{"formula": "cubic Ru16Si15Te", "sg": "Fm-3m", "xc": "DFT (r2SCAN)", "cell volume per atom [Å³/atom]": 12.7}
{"formula": "dolomite-type MgSn(BO3)2", "xc": "DFT (r2SCAN)", "cell volume per atom [Å³/atom]": 9.6, "experiment": "volume 9.55 Å³/atom (diffraction)"}
{"formula": "V6C5", "sg": "P3112", "xc": "DFT (r2SCAN)", "cell volume per atom [Å³/atom]": 9.7, "experiment": "volume 9.79 Å³/atom (diffraction)"}
{"formula": "Hf3Zr9O4", "sg": "R32", "xc": "DFT (r2SCAN)", "cell volume per atom [Å³/atom]": 17.8}
{"formula": "Ge2Te3", "sg": "R-3m", "xc": "rev-vdW-DF2", "cell volume per atom [Å³/atom]": 27.3}
{"formula": "tetragonal CrB", "xc": "DFT (PBEsol)", "cell volume per atom [Å³/atom]": 8.1, "experiment": "CrB (Cmcm): volume 8.50 Å³/atom (diffraction)"}
{"formula": "InTe2", "sg": "P-3m1", "xc": "DFT (r2SCAN)", "cell volume per atom [Å³/atom]": 30.6}
{"formula": "K2Zn3S4", "sg": "Ibam", "xc": "DFT (r2SCAN)", "cell volume per atom [Å³/atom]": 22.8}
{"formula": "monoclinic EuSbO4", "sg": "P2_1/c", "xc": "r2SCAN+rVV10", "cell volume per atom [Å³/atom]": 12.8}
{"formula": "PbCu3S4", "sg": "P3m1", "xc": "DFT (r2SCAN)", "cell volume per atom [Å³/atom]": 19.6}
{"formula": "Au2Ga2TeS3", "sg": "C2", "xc": "DFT (r2SCAN)", "cell volume per atom [Å³/atom]": 23.4}
{"formula": "cubic ScGe", "sg": "Fm-3m", "case": "NSP calculation", "xc": "DFT (r2SCAN)", "cell volume per atom [Å³/atom]": 21.0}